DFT results

Formula, Symmetry, System, Theory, Calculated Eg^dir [eV], observed
VCoSi, F-43m, +1.6% biaxial strain in the (001) plane, DFT (LDA), 0.807, -
InAl3AsSb3, P3m1, -, HSE12, 0.497, -
PtS2Cl6, "P-1, no. 2", at a pressure of 6 GPa, DD-PBE0, 3.072, -
InGaBP3, "Imm2, no. 44", -, DFT-HSE06, 1.217, -
In2BP3, "I-4m2, no. 119", "(001) biaxial strain, ε = -1.5%", DFT-HSE06, 1.140, -
BaZrP2O8, P-3m1, -, DD-PBE0, 7.475, -
methane, "C2/c, no. 15", at a pressure of 2 GPa, OFR2, 8.034, -
MgHfSiO5, "Cc, no. 9", with the lattice vectors of MgTiSiO5, DFT-HSE06, 6.414, -
TiSi3C4, "P3m1, no. 156", -, DFT-HSE06, 2.174, -
Mg2Cd5STe6, R3m, -1.2% biaxial strain in the (0001) plane, MS-PBEl, 0.717, -
strontium hafnate, "R-3, no. 148", -, DFT (LDA), 4.571, "SrHfO3 (Pnma): band gap = 6.1 eV (film, spectroscopic ellipsometry)"
Ca2MgTe3, "P-3m1, no. 164", -, M08-HX, 5.579, -